Calculated properties

- tetragonal ZrYAs (P4/nmm), (100) surface, 10.2 Å film: DFT-PBEsol surface energy γ 1.55 J/m²
- rhombohedral PtY8Ge3Te4 (R-3m), neutral point defect V_Te (site 2 of 2), 32-atom cell: BEEF-vdW density of electronic states g(E) within roughly 0.4 eV on either side of the Fermi level 0.515 states/eV per atom
- rhombohedral AuOCl (R-3), neutral point defect Cl_Au, 36-atom cell: hybrid DFT (HSE06) computed largest eigenvalue gap in the neighborhood of the Fermi level 2.319 eV, computed HOMO-LUMO gap 2.319 eV
- tetragonal Cu2Pd3V (P4/mmm), (101) surface, 13.2 Å film: DFT (r2SCAN) density of electronic states g(E) within roughly 0.2 eV on either side of the Fermi level 0.699 states/eV per atom
- cubic Zn3Pt (Pm-3m), point defect Cu_Pt, 1 in 8: SevenNet-0 (machine-learned potential) ΔE_sub 1.13 eV
- hexagonal PdZr6Te2 (P-62m), (10-10) surface, 6.7 Å film: hybrid DFT (HSE06) electron work function 3.71 eV
- Ca3IrAl3Si2 (P-62m): DFT-PBEsol volume 19.4 Å³ per atom
- SrCF (C2/m): DFT (LDA) computed band-gap energy 3.22 eV
- monoclinic Ga6NP2As3 (Pm), point defect S_N, 1 in 4: DFT (LDA) (remark: doubtful: it includes the strain energy of another functional's geometry) ΔE_sub -1.60 eV
- B-V2O5 (C2/c), Bi substituting for V, 1 in 8: r2SCAN+SOC ΔE_sub 6.70 eV
- tetragonal TlIO4 (I4_1/a), neutral point defect V_Tl, 24-atom cell, from the pure elements: SevenNet-l3i5 (machine-learned potential) defect formation enthalpy ΔHf 3.23 eV
- hcp Ca (P6_3/mmc), (0001) surface, 9.6 Å film: MEAM (force field) surface energy γ 0.35 J/m²
- Zr2TaSi2 (P4/mbm), (100) surface, 10.2 Å film: TM density of electronic states g(E) within roughly 0.2 eV on either side of the Fermi level 0.890 states/eV per atom
- orthorhombic Ni5Fe (Pmmm), (110) surface, 6.0 Å film: EAM (force field) surface energy γ 1.63 J/m²
- monoclinic RuMgCa2O6 (C2/m), point defect Sr_Mg, 1 in 4: BEEF-vdW density of electronic states g(E) within roughly 0.4 eV on either side of the Fermi level 0.340 states/eV per atom, spin polarisation in the vicinity of the Fermi level 80.74 %, total spin magnetic moment of the cell 8 μB, largest local magnetic moment (spin contribution) 1.361 μB
- monoclinic In3Pd2Sr2 (C2/m), point defect Cd_In (4-fold site), 1 in 12: DFT (r2SCAN) density of electronic states g(E) within roughly 0.4 eV on either side of the Fermi level 0.480 states/eV per atom
- CaAlSi (I41md), (100) surface, 4.2 Å film: BEEF-vdW electron affinity 3.26 eV
- tetragonal SnZnCs2Te4 (I-42m), point defect Ge_Sn, 1 in 4: DFT-PBEsol ΔE_sub 0.42 eV
- tetragonal Zn5NbZr4 (P4/mmm), neutral point defect V_Zn (site 2 of 3), 40-atom cell: hybrid DFT (HSE06) density of electronic states g(E) within roughly 0.4 eV on either side of the Fermi level 0.383 states/eV per atom
- CoIn5 (I4/mcm): DFT-PBEsol unit cell dimension a 6.973 Å, c 10.53 Å, density 8.212 g/cm^3, average nearest-neighbour interatomic distance 2.785 Å, minimum interatomic distance 2.633 Å
- trigonal PtNbHfS6 (P3m1): rVV10 density of electronic states g(E) within roughly 0.4 eV on either side of the Fermi level 0.267 states/eV per atom
- scheelite-type BiLiF4, (001) surface, 8.4 Å film: DFT (r2SCAN) electron affinity 3.02 eV
- monoclinic Cd2MgSTe2 (Cm): OFR2 computed min. direct gap 1.187 eV
- orthorhombic CaO2 (Immm): hybrid DFT (HSE06) volume 12.8 Å³ per atom
- orthorhombic Ni2CaP4 (Fddd), (100) surface, 3.8 Å film: DFT (LDA) electron work function 4.58 eV
- rhombohedral Zn5CdS5Se (R3), neutral point defect Cu_i, 24-atom cell: WC (remark: doubtful) total spin magnetic moment of the cell 0.324 μB, largest local magnetic moment (spin contribution) 0.057 μB
- trigonal Bi2GaY6 (P31m), point defect Lu_Y (11-fold site), 1 in 18: DFT (r2SCAN) unit cell dimension a 8.338 Å, c 4.300 Å, average of the 11 shortest interatomic distances from the doping site 3.480 Å, volume change per atom -0.448 %
- WMo2Se4Te2, sheet: hybrid DFT (HSE06) (remark: doubtful) ionization potential (IP) 5.80 eV
- trigonal Ti2N (P-31m): DFT (LDA) (remark: doubtful: it includes the strain energy of another functional's geometry) enthalpy of formation -1.61 eV/atom [observed: Ti2N (P42/mnm): formation enthalpy = -397.4 kJ/mol (handbook value quoted as experimental)]
- orthorhombic In8AuY2 (Cmmm): WC density of electronic states g(E) within roughly 0.4 eV on either side of the Fermi level 0.415 states/eV per atom
- In2AlP3 (Cm): PBEsol+D3(BJ) computed min. direct gap 1.216 eV
- cubic PdPtFe4 (F-43m): MS1 (remark: doubtful: it includes the strain energy of another functional's geometry) enthalpy of formation -0.10 eV/atom